Computed values

Measurements on PdSe2 (orthorhombic puckered pentagonal layered, Pbca) at ambient pressure find a highest zone-centre phonon of 271.5 cm⁻¹ (300 K, Raman). Within PET-OMAD-S (machine-learned potential), PdSe2 (Pa-3) (at 16 GPa) (remark: without LO-TO splitting) is found to have a highest zone-center phonon frequency of 253 cm-1. Within MACE-MPA-0 (machine-learned potential), Cs2CdGeS4 (I-4) (remark: without LO-TO splitting) is found to have a highest zone-center phonon frequency of 330 cm-1. Within GGA-PBEsol, NaLiTa2S4 (P-3m1) (-1.5% biaxial strain in the (0001) plane, other dimensions held) (remark: without LO-TO splitting) is found to have a highest zone-center phonon frequency of 453 cm-1. ScBiO$_3$ (Cc) (+3% biaxial strain in the (100) plane) was studied in GGA-PBEsol (remark: without LO-TO splitting), where its highest zone-center phonon frequency equals 627 cm-1. Within rVV10, P$_4$SeS (P-1) (remark: without LO-TO splitting) is found to have a highest zone-center phonon frequency of 483 cm-1. Cd2HgBe2S5 (R3m) was studied in r²SCAN (remark: without LO-TO splitting), where its highest zone-center phonon frequency equals 636 cm-1. Within Stillinger-Weber (force field), Cd$_4$SSe$_2$Te (P-4m2) (at 4 GPa) (remark: without LO-TO splitting) is found to have a highest zone-center phonon frequency of 385 cm-1. Within MACE-MPA-0 (machine-learned potential), Ga$_5$N$_2$As$_3$ (R3m) (at 3 GPa) (remark: without LO-TO splitting) is found to have a highest zone-center phonon frequency of 568 cm-1. Within PET-OMat-S (machine-learned potential), PtCu$_2$Al (Pmm2) (remark: without LO-TO splitting) is found to have a highest zone-center phonon frequency of 295 cm-1. Ba$_2$Zn$_2$SiPb (P-6m2) (+2.25% shear strain between [1-100] and [11-20]) was studied in r²SCAN (remark: without LO-TO splitting), where its highest zone-center phonon frequency equals 226 cm-1. NaZnP (P63/mmc) was studied in HSE (remark: without LO-TO splitting), where its highest zone-center phonon frequency equals 341 cm-1. fluorite-type NiSi$_2$ (+4.5% shear strain between [110] and [001]) was studied in r²SCAN (remark: without LO-TO splitting), where its highest zone-center phonon frequency equals 351 cm-1. Within GGA-PBEsol, ScHfPtZn (P4mm) (remark: without LO-TO splitting) is found to have a highest zone-center phonon frequency of 241 cm-1. Within HSE, K$_2$CuF$_2$Br$_2$ (C2/m) (remark: without LO-TO splitting) is found to have a highest zone-center phonon frequency of 528 cm-1. CsBrCl$_2$ (P6$_3$/mmc) was studied in PBEsol+D4 (remark: without LO-TO splitting), where its highest zone-center phonon frequency equals 306 cm-1. MgCdZn$_2$S$_4$ (P-42m) (+2% biaxial strain in the (001) plane, other dimensions held) was studied in DFT-LDA (remark: without LO-TO splitting), where its highest zone-center phonon frequency equals 346 cm-1. Within GGA-PBEsol, AlB4N5 (I-4m2) (+1% uniaxial strain along [110]) (remark: without LO-TO splitting) is found to have a highest zone-center phonon frequency of 1183 cm-1. Within GGA-PBEsol, Ag$_2$MnPbS$_4$ (I-42m) (remark: without LO-TO splitting) is found to have a highest zone-center phonon frequency of 355 cm-1. Ge$_5$Sn$_3$ (R3m) was studied in r²SCAN (remark: without LO-TO splitting), where its highest zone-center phonon frequency equals 260 cm-1. Ga$_2$AlAsBi$_2$ (P3m1) was studied in PET-MAD-S 1.6 (machine-learned potential) (remark: without LO-TO splitting), where its highest zone-center phonon frequency equals 344 cm-1. Within PET-OMat-S (machine-learned potential), V$_9$Ti$_2$Re (Cmmm) (+3% biaxial strain in the (010) plane, other dimensions held) (remark: without LO-TO splitting) is found to have a highest zone-center phonon frequency of 241 cm-1. NaLi2V3O6 (Cm) (on the lattice of NaLi2Nb3O6) was studied in GGA-PBEsol (remark: without LO-TO splitting), where its highest zone-center phonon frequency equals 629 cm-1. Within GGA-PBEsol, CsRbLi$_2$Zn$_2$O$_4$ (C222) (+2% uniaxial strain along [001], other dimensions held) (remark: without LO-TO splitting) is found to have a highest zone-center phonon frequency of 537 cm-1. Hf$_2$ScN (P6$_3$/mmc) was studied in PET-OMat-S (machine-learned potential) (remark: without LO-TO splitting), where its highest zone-center phonon frequency equals 476 cm-1. In experiments on BeSe (F-43m), the highest zone-centre phonon is 501 cm⁻¹ (film, Raman scattering). Within r²SCAN, wurtzite BeSe (P6$_3$mc) (+3% shear strain between [1-100] and [11-20]) (remark: without LO-TO splitting) is found to have a highest zone-center phonon frequency of 561 cm-1. CaSnS2 (P4/mmm) was studied in vdW-DF3-opt2 (remark: without LO-TO splitting), where its highest zone-center phonon frequency equals 227 cm-1. Within GGA-PBEsol, SrMg$_2$P$_2$ (I4/mmm) (remark: without LO-TO splitting) is found to have a highest zone-center phonon frequency of 351 cm-1. ZnCdGa$_4$O$_8$ (C2/m) (+1.2% shear strain between [001] and [010]) was studied in r²SCAN (remark: without LO-TO splitting), where its highest zone-center phonon frequency equals 701 cm-1. SrCaPt2Ga (Imm2) (-1.5% biaxial strain in the (010) plane) was studied in SevenNet-0 (machine-learned potential) (remark: without LO-TO splitting), where its highest zone-center phonon frequency equals 173 cm-1. Lu$_3$SeS$_2$ (P-3m1) was studied in GGA-PBEsol (remark: without LO-TO splitting), where its highest zone-center phonon frequency equals 304 cm-1. TaNi$_2$Si$_2$ (I4/mmm) was studied in DFT-LDA (remark: without LO-TO splitting), where its highest zone-center phonon frequency equals 573 cm-1. Within PET-OMAD-S (machine-learned potential), W$_2$Mo$_4$RuAg (Pmmm) (remark: without LO-TO splitting) is found to have a highest zone-center phonon frequency of 244 cm-1.